Computed values

Q: What does PBEsol give for AgMnAlTe$_{3}$ (P1, No. 1)?
A: The maximum local spin moment is 4.144 μ_B and the hole conductivity effective mass (directional harmonic mean) is 0.810 mₑ.

Task: estimate the PBEsol+SOC result for MnCr$_{2}$Se$_{4}$ (P$\bar{1}$, No. 2) (biaxial ε$_{∥}$ = -3%, (001) plane).
Answer: maximum local spin moment 3.788 μ_B and largest magnitude of the atomic orbital moment μ$_{L}$ 0.021 μ_B

Task: estimate the rev-vdW-DF2+U result for CuV2O6 (P-1).
Answer: maximum local spin moment 0.750 μ_B
When CuV2O6 (P-1) is measured, the ordered moment is 0.7 μB (triclinic, for Cu, 0 K, powder neutron diffraction with NMR extrapolation).

Task: estimate the HSE06 result for TlMnF$_{6}$ (R$\bar{3}$, No. 148) (keeping the TlCoF$_{6}$ lattice) (remark: doubtful: the result may owe much to the strain of another method's geometry).
Answer: maximum local spin moment 2.802 μ_B

Q: What does LMBJ give for LiRuF$_{6}$ (P312, No. 149) (biaxial ε$_{∥}$ = +1%, (11$\bar{2}$0) plane)?
A: The maximum local spin moment is 2.376 μ_B.

Task: estimate the SCAN+rVV10 result for CoSnF$_{6}$ (R$\bar{3}$, No. 148).
Answer: maximum local spin moment 2.766 μ_B

Task: estimate the mTASK result for MnSbO$_{2}$I (P2$_{1}$/m, No. 11) (keeping the CdSbO$_{2}$I lattice).
Answer: maximum local spin moment 4.680 μ_B

Q: What does AM05 give for MnPtF$_{6}$ (R$\bar{3}$, No. 148)?
A: The maximum local spin moment is 4.454 μ_B.